Computed values

formula & space group & system & method & cell volume per atom [A^3/atom] & measured \\
\hline
K$_2$CuLaCl$_6$ & Fm-3m, No. 225 & - & PET-OMAD-S (machine-learned potential) & 27.8 & - \\
ordered Ge$_{0.3}$Si$_{0.7}$ & R3m, No. 160 & biaxially strained by -1% in the (0001) plane & Tersoff (force field) & 20.5 & - \\
Hf$_2$TiMoSi$_4$ & Pmmm, No. 47 & at a pressure of 3 GPa & PET-OMAD-S (machine-learned potential) & 15.3 & - \\
hcp Co & P63/mmc & - & SevenNet-l3i5 (machine-learned potential) & 10.8 & volume = 11.07 Å³/atom (diffraction) \\
BaSrZr2O6 & P4/mmm & - & DFT (PBE) & 14.9 & - \\
CsKSnN2 & P-4m2 & - & PET-OMat-S (machine-learned potential) & 27.3 & - \\
In$_3$NAsSb & P3m1, No. 156 & at a pressure of 0.5 GPa & DFT (r2SCAN) & 25.6 & - \\
α-GeTe & - & biaxially strained by -1.6% in the (10-10) plane & DFT (PBEsol) & 25.8 & unstrained GeTe (Fm-3m): volume = 27.27 Å³/atom (diffraction) \\
Sr$_2$CaMoO$_6$ & Fm-3m, No. 225 & - & PET-MAD-S 1.6 (machine-learned potential) & 14.0 & Sr2CaMoO6 (P21/c): volume = 13.79 Å³/atom (diffraction) \\
YScO3 & R3c & - & SevenNet-0 (machine-learned potential) & 13.3 & - \\
γ-Fe & - & - & EAM (force field) & 11.9 & volume = 11.89 Å³/atom (diffraction) \\
MoTiCN & P4/mmm, No. 123 & - & DFT-LDA & 9.6 & - \\